Simulation summary

Sr2LaN2Cl in P-3m1, no. 164 by r2SCAN => volume per atom 21 Å^3/atom
lead(II) oxide (PbO) in P4/nmm, no. 129 by rev-vdW-DF2 => volume per atom 21 Å^3/atom; vs lab value: volume = 19.68 Å³/atom (77 K, diffraction)
NaMo2P4H in P21/m, no. 11 by r2SCAN+rVV10 => volume per atom 15 Å^3/atom
Pa2Pd2Bi in P4/mbm, no. 127 by r2SCAN+rVV10 => volume per atom 22 Å^3/atom
Sr2Cu3O5 in Cmmm, no. 65 by vdW-DF-cx => volume per atom 13 Å^3/atom
Li2PdGe in F-43m, no. 216 by PBEsol => volume per atom 13 Å^3/atom
Zn2Ga2Te3Cl4 in P1, no. 1 by r2SCAN+rVV10 => volume per atom 29 Å^3/atom
Ti2NiN in Cmcm by r2SCAN => volume per atom 12 Å^3/atom
Na2Nb4O11 in P1, no. 1 by r2SCAN => volume per atom 13 Å^3/atom; vs lab value: Na2Nb4O11 (C2/c): volume = 12.01 Å³/atom (diffraction)
gamma-lithium phosphate by r2SCAN => volume per atom 10 Å^3/atom; vs lab value: volume = 9.83 Å³/atom (diffraction)
RbInBr2 in P4/nmm, no. 129 by r2SCAN+rVV10 => volume per atom 37 Å^3/atom
Ca3La(BO3)3 in Ama2, no. 40 by PBEsol => volume per atom 13 Å^3/atom
YRu2Ga2B in P4/mmm, no. 123 by r2SCAN => volume per atom 16 Å^3/atom
Al2SeS2 in Cc by r2SCAN+rVV10 => volume per atom 22 Å^3/atom
K2RhP2 in Cmcm by r2SCAN+rVV10 => volume per atom 24 Å^3/atom
Li2PtH2 in I4/mmm, no. 139 by r2SCAN => volume per atom 10 Å^3/atom
La2YbTh2 in R-3m, no. 166 by r2SCAN => volume per atom 35 Å^3/atom
In2Se2S in Cc, no. 9 by r2SCAN+rVV10 => volume per atom 28 Å^3/atom
Li2ZnB2 in R-3m by r2SCAN => volume per atom 12 Å^3/atom
Co3AlO6 in C2/m, no. 12 by r2SCAN => volume per atom 9 Å^3/atom
LiCdTaS4 in I-4, no. 82 by r2SCAN => volume per atom 26 Å^3/atom
ScHfN2 in I41/amd, no. 141 by r2SCAN => volume per atom 11 Å^3/atom
CdZn(SeCN)4 in P1 by r2SCAN => volume per atom 24 Å^3/atom; vs lab value: CdZn(SeCN)4 (I-4): volume = 21.24 Å³/atom (291 K, diffraction)
cubic perovskite YRh3B by r2SCAN => volume per atom 15 Å^3/atom; vs lab value: volume = 14.44 Å³/atom (diffraction)
RbCaBi in P4/nmm, no. 129 by r2SCAN+rVV10 => volume per atom 42 Å^3/atom
Sr3InN in Pm-3m, no. 221 by r2SCAN => volume per atom 29 Å^3/atom
PaO2Br in Cmcm, no. 63 by r2SCAN => volume per atom 22 Å^3/atom
ordered Rb0.5Na0.5F in R-3m, no. 166 by r2SCAN+rVV10 => volume per atom 16 Å^3/atom
Mg2HgSb2 in P3m1 by r2SCAN+rVV10 => volume per atom 26 Å^3/atom
FeIn2GaSe4 in P1, no. 1 by r2SCAN+rVV10 => volume per atom 26 Å^3/atom
BaPd in P63/mmc, no. 194 by r2SCAN => volume per atom 31 Å^3/atom
ThHf2 in P6/mmm by r2SCAN => volume per atom 26 Å^3/atom